We ran GW (G0W0 from r²SCAN) on CdZnO2 (space group Pmc21) and found that its calculated lowest direct bandgap is 0.974 eV.
When SnGeAs2Se2 (space group Pnna) is calculated with HSE06+D3(BJ), the calculated bandgap is 2.1 eV.
We ran r²SCAN+SOC on LaZnCu4 (space group F-43m) and found that its density of states N(E) averaged over approximately E_F ± 0.2 eV is 0.473 states/eV per atom.
When InAlS₂ (space group I4/mcm) is calculated with DFT-PBEsol, the stiffness matrix element C33 is 123.8 GPa, the stiffness matrix element C44 is 25.24 GPa, the Poisson's ratio (Voigt–Reuss–Hill average) is 0.228, the isotropic aggregate V_P is 4.442 km/s, the v_t (polycrystal) is 2.636 km/s and the θ_D from the mean sound velocity is 309.7 K.
We ran MACE-MPA-0 (machine-learned potential) on MgZn3Zr4Rh4 (space group I4mm) and found that its V/N is 17 Å³ per atom.
When Ba₂CaPbTe₄ (space group P2/m) is calculated with DFT-PBEsol (remark: without LO-TO splitting), the highest Γ-point phonon frequency is 166 cm^-1.
When HfNbMo₃ (space group R3m) is calculated with DFT-PBEsol, the bulk elastic modulus is 216 GPa.
When ScGaAlN₃ (space group Imm2) (+1.5% strain along the [010] axis, no transverse cell relaxation) is calculated with DFT-HSE06, the calculated bandgap is 3.0 eV.
We ran DFT-PBEsol on AgVF6 (space group C2/m) (+2% uniaxial strain along [010]) and found that its strain-induced change in total energy is 0.176 meV per atom and its stress along the uniaxial loading direction (positive for tension) is 0.200 GPa.
We ran DFT-PBEsol on palmierite-type Sr₃V₂O₈ (-3.6% (0001) biaxial strain) (remark: without LO-TO splitting) and found that its highest Γ-point phonon frequency is 906 cm^-1.
When Zr₂TiCu (space group P4/mmm) (+1% (100) biaxial strain) is calculated with DFT-PBEsol, the V/N is 18 Å³ per atom.
We ran PBEsol+U on CsNdS₂ (space group P6₃/mmc) and found that its largest on-site spin moment is 2.968 Bohr magnetons.
We ran SCAN+rVV10 on PtNiO₄ (space group C2/m) (remark: doubtful: it includes the strain energy of another functional's geometry) and found that its formation energy is -0.8 eV atom⁻¹.
We ran DFT-r2SCAN on La6As3P (space group Cm) (+1.5% uniaxial strain along [100]) and found that its min. optical phonon freq. at Γ (imag. as negative) is 59.11 cm^-1.
We ran DFT-r2SCAN on Ag₆As₂O₆SeS (space group R3) and found that its V/N is 18 Å³ per atom.
When FeSi2 (space group P4/mmm) (-1% uniaxial strain along [001]) is calculated with DFT-HSE06, the V/N is 12 Å³ per atom. In the lab, unstrained FeSi2 (P4/mmm) shows a volume of 12.88 Å³/atom (diffraction).
We ran BEEF-vdW on Pt₂S₃Te (space group P3m1) (+3% biaxial strain parallel to (0001), zero out-of-plane strain) (remark: doubtful: it relaxed to a cell whose proportions differ from the given one's by over 8%) and found that its strain-induced change in total energy is 19.55 meV per atom and its avg. in-plane stress (+ = tension) is 4.376 GPa.
We ran DFT-PBEsol on InP (space group P4₂/mnm) and found that its V/N is 27 Å³ per atom. In the lab, InP (F-43m) shows a volume of 25.03 Å³/atom (diffraction).
When Cd₇S₂Se₂Te₃ (space group C2/m) is calculated with DFT-PBEsol, the calculated bandgap is 0.0 eV.
We ran PET-OMat-S (machine-learned potential) on AgNiP (space group F-43m) and found that its formation energy is 0.1 eV atom⁻¹.
When Sc₃CuIn₂Al₃ (space group P-62m) is calculated with DFT-r2SCAN, the formation energy is -0.5 eV atom⁻¹.
When Ti₂CO (space group R3m) is calculated with MACE-MPA-0 (machine-learned potential), the V/N is 10 Å³ per atom.
We ran RPA@r²SCAN on AlTaO₄ (space group Cmmm) (remark: doubtful: it includes the strain energy of another functional's geometry) and found that its formation energy is -3.1 eV atom⁻¹.
We ran DFT-r2SCAN on Ti₆Se₅O (space group P-62m) and found that its density of states N(E) averaged over approximately E_F ± 0.4 eV is 0.289 states/eV per atom and its max. Γ phonon freq. (computed cell) is 354.1 cm^-1.
We ran LC-ωPBE+SOC on In₂O₃ (space group P6₃/mmc) (remark: without LO-TO splitting) and found that its highest Γ-point phonon frequency is 645 cm^-1. Experiment gives In2O3 (cubic bixbyite, Ia-3) a highest zone-centre phonon of 628 cm⁻¹ (powder, 300 K, Raman scattering).
We ran DFT-PBEsol on CuAu2Zn (space group P4/mmm) (remark: doubtful) and found that its mean Fermi speed is 9.362 10⁵ m/s.
We ran vdW-DF-cx on Pb2IrO3 (space group Immm) and found that its density of states N(E) averaged over approximately E_F ± 0.2 eV is 0.292 states/eV per atom.
We ran DFT-r2SCAN on AlInGa2N2As2 (space group Pm) (+1.5% biaxial strain in the (001) plane) (remark: without LO-TO splitting) and found that its highest Γ-point phonon frequency is 575 cm^-1.
We ran rev-vdW-DF2 on CdI2-type HfSe₂ (at 2 GPa) and found that its V/N is 24 Å³ per atom.
We ran HSE06+BSE on LuScSi₂O₇ (space group C2) (remark: doubtful) and found that its binding energy E_b of the lowest-energy direct exciton is 1.266 eV, its first bright exciton energy E_X is 5.544 eV and its n(589 nm) with excitonic effects is 1.871.
When La₂Ag₂O₅ (space group C2/m) is calculated with DFT-PBEsol, the density of states N(E) averaged over approximately E_F ± 0.2 eV is 0.281 states/eV per atom, the modulus of rigidity (Hill average) is 40.69 GPa, the VRH Young's modulus is 108.7 GPa, the Poisson's ratio (Voigt–Reuss–Hill average) is 0.336, the isotropic aggregate V_P is 4.810 km/s and the v_t (polycrystal) is 2.389 km/s.
We ran DFT-PBEsol on CaLaPdAu (space group F-43m) and found that its electrical resistivity at 300 K is 25 μΩ cm.